Simulation summary

Pb5HgTe6(010) (C2/m) (13.5 Å thick film) was studied in DFT (r2SCAN), where its VBM depth below vacuum equals 4.75 eV. Within BEEF-vdW, Zr2CrIr2CuAl2 (P-4m2) is found to have an electronic DOS in a window of about ±0.4 eV centered on the Fermi energy of 0.475 states/eV per atom, a spin polarization near the Fermi level of 1.04 % and a largest atomic spin magnetic moment of 2.688 Bohr magnetons. Within hybrid DFT (HSE06), the (100) surface of FeNbGe2 (P4/nmm) (3.6 Å film) (remark: doubtful) is found to have an E_vac − EF of 4.22 eV. Within DFT (PBEsol), LaYNi4Ga2 (P-6m2) is found to have an electronic DOS in a window of about ±0.4 eV centered on the Fermi energy of 0.624 states/eV per atom. Mo substituting for Ta (site 1 of 4) in Ti3Ta4SiC4 (P3m1) (1 in 16) was studied in MACE-MPA-0 (machine-learned potential), where its substitution energy equals 0.21 eV. Within optB88-vdW, a neutral Ag-on-Pt antisite in Mo9Pt2Ag (P2/m) (24-atom cell) is found to have an electronic DOS in a window of about ±0.4 eV centered on the Fermi energy of 0.755 states/eV per atom. In experiments on FeAl (Pm-3m), the ordered moment is 0 μB (for Fe). Within hybrid DFT (HSE06), B2 iron monoaluminide is found to have an electronic DOS in a window of about ±0.4 eV centered on the Fermi energy of 0.752 states/eV per atom, a spin polarization near the Fermi level of -83.27 % and a largest atomic spin magnetic moment of 0.984 Bohr magnetons. Measurements on bulk BaCrO4 (Pnma) find a band gap of 2.6 eV. Within TASK, the (001) surface plane of barium chromate(VI) (Cmcm) (4.0 Å thick film) is found to have a computed energy gap of 3.51 eV. KNa2CrO4(100) (I-42m) (14.4 Å thick film) was studied in HISS, where its computed energy gap equals 3.20 eV. As substituting for Se (site 1 of 2) in Hg4SSe3 (Pmm2) (1 in 12) was studied in DFT-LDA, where its substitution energy equals 1.01 eV. Within DFT (PBEsol), a neutral Ca interstitial in CaMg2PAs (P3m1) (30-atom cell) (remark: doubtful: the moment doesn't fit the electron count, so bands are partly filled on this k-mesh) is found to have a computed width of the largest electronic gap close to EF of 0.951 eV and a computed occupied-unoccupied gap of 0.000 eV. CrB-type manganese monoboride(001) (13.2 Å thick film) was studied in DFT (r2SCAN), where its net magnetic moment μ equals 1.11 μB per atom. Within r2SCAN+D3(BJ), Ti6NO2(11-20) (P-31m) (5.1 Å thick film) is found to have an E_vac − EF of 3.46 eV. The (100) surface of FeSO4 (Pmn21) (5.9 Å film) was studied in GAM (remark: not the ground state), where its net magnetic moment μ equals 0.67 μB per atom. Sr5N2Se2(110) (C2/m) (9.2 Å thick film) was studied in vdW-DF-cx, where its VBM depth below vacuum equals 3.11 eV. Within HSE06+D3(BJ), ordered Hf0.2Ti0.8S0.8Se1.2 (P3m1) is found to have an elastic stiffness coefficient c33 of 64.48 GPa, an elastic stiffness coefficient c44 of 23.10 GPa and a Hill-averaged Poisson ratio of 0.192.